DFT results

Task: estimate the r2SCAN result for zinc-blende GaN (F-43m).
Answer: cell volume per atom 11.4 Å³/atom
Measurements on GaN (P63mc) find a volume of 11.52 Å³/atom (diffraction).

Task: estimate the r2SCAN result for Ta3NbGa2C (Fd-3m).
Answer: E_form -0.47 eV atom⁻¹

Q: What does HSE06 give for NaMg2GaTe4 (Pc)?
A: The theoretical VBM–CBM gap is 2.37 eV.

Task: estimate the r2SCAN result for SiOS (C2).
Answer: theoretical VBM–CBM gap 4.49 eV

Task: estimate the r2SCAN+rVV10 result for Cs2InGaF6 (Fm-3m).
Answer: E_form -2.84 eV atom⁻¹

Task: estimate the HSE06, as a correction to r2SCAN+rVV10 result for the (010) surface of CsZn2AlTe4 (C2221).
Answer: E_vac − E_VBM (HSE06) 1.99 eV and electron affinity χ of the lowest-energy surface calculated with HSE06 -0.12 eV

Q: What does r2SCAN+rVV10 give for PbBiMn₂AlO₈ (Cm)?
A: The bulk modulus B0 is 94 GPa.

Q: What does derived from HSE06, and from the study of self-trapping (r2SCAN+rVV10, with the carrier's self-interaction removed) give for SrCa(O₂)(OH)₂ (P2₁/m)?
A: The theoretical bandgap minus the depth of the self-trapped hole (STH) level is 1.65 eV.

Task: estimate the r2SCAN result for MgNiIn2 (Cmcm).
Answer: magnetic moment per atom 0.00 Bohr magnetons per atom

Q: What does r2SCAN+rVV10 give for Al₂BiSb (I4̄2d)?
A: The magnetic moment per atom is 0.00 Bohr magnetons per atom.

Task: estimate the r2SCAN result for MnScHf3N5 (R3m) (remark: the magnetic order is undecided).
Answer: largest atom-resolved magnetic moment 4.07 Bohr magnetons, saturation magnetic polarisation Js 0.00 T, modulus of the electron spin polarization P(EF) 0.00 % and magnetic energy difference ΔE = E_other − EFM (lowest-energy other order) -3 meV per magnetic atom

Task: estimate the the study of a defect (r2SCAN, along one configuration coordinate) result for C on N's site in GaAlN2 (F-43m).
Answer: full width at half maximum of the defect emission at 300 K 0.47 eV and Huang–Rhys parameter S of the defect center 7.3

Task: estimate the the study of a defect (r2SCAN+rVV10, against HSE06's band edges) result for Sb on Te's site in Cs2InGaTeS3 (C2/c).
Answer: formation energy of the defect with the Fermi level at mid-gap, under growth conditions that favour it 1.02 eV

Task: estimate the a hydrogen-like model (on r2SCAN+rVV10's band mass) result for F on O's site in InOCl (R3m) (remark: a hydrogen-like estimate).
Answer: EC − ED (HSE06) 0.05 eV and HSE06 trap depth of the deepest defect level, relative to the nearest band edge 0.05 eV

Task: estimate the r2SCAN+rVV10 result for the (110) elpasolite Cs₂NaScBr₆ surface (Fm3̄m).
Answer: surface energy γ 0.29 J/m2

Q: What does r2SCAN give for sigma-phase W₂Os?
A: The density is 19.98 g/cm^3, the energy relative to competing phases is 38 meV/atom and the N(EF) is 0.64 per eV per atom.

Task: estimate the r2SCAN result for Mn₂AsTe (I4̄2d).
Answer: largest atom-resolved magnetic moment 4.16 Bohr magnetons, saturation magnetic polarisation Js 0.96 T, modulus of the electron spin polarization P(EF) 100 % and magnetic energy difference ΔE = E_other − EFM (lowest-energy other order) 28 meV per magnetic atom

Task: estimate the r2SCAN result for skutterudite Sn₃Ir₂S₃.
Answer: E_form -0.56 eV atom⁻¹

Task: estimate the r2SCAN result for CoGa₅(BO₃)₆ (P3̄).
Answer: modulus of elasticity in shear 123 GPa and E-modulus 311 GPa

Task: estimate the r2SCAN result for Nb₂In₄Al (P4/mbm).
Answer: E_form -0.17 eV atom⁻¹

Q: What does r2SCAN+U give for NiCo₃O₄ (Pm3̄m)?
A: The magnetic moment per atom is 0.00 Bohr magnetons per atom.

Q: What does r2SCAN+U give for Mn₂InTaO₆ (R3)?
A: The cell volume per atom is 12.0 Å³/atom.

Q: What does r2SCAN give for Y₂TeO₆ (P4₂/mnm)?
A: The bulk modulus B0 is 166 GPa.

Q: What does HSE06 give for La₆Ac₂O₁₀NF (Pm)?
A: The theoretical VBM–CBM gap is 3.83 eV.